First-principles data

Compound	Symmetry	measured	Method	Result
zinc-blende GaSb	F-43m	shear modulus 35.4 GPa (zincblende, isotropic polycrystal average), Young's modulus 76 GPa (sphalerite), Poisson's ratio 0.3 (sphalerite), C11 88.34 GPa (single crystal, 300 K), C12 40.3 GPa (at 298 K, from ultrasonic wave velocities)	OFR2	G<sub>iso</sub> 33.4 GPa; polycrystalline Young's modulus E 85.2 GPa; isotropic transverse contraction ratio 0.274; elastic stiffness c11 94.1 GPa; elastic stiffness c12 47.1 GPa; elastic stiffness c13 47.1 GPa
Ca<sub>3</sub>Cr<sub>2</sub>Si<sub>3</sub>O<sub>12</sub>	Ia-3d, no. 230	formation enthalpy -6034.6 kJ/mol (uvarovite, 298 K)	vdW-DF-cx	enthalpy of formation -2.89 eV atom⁻¹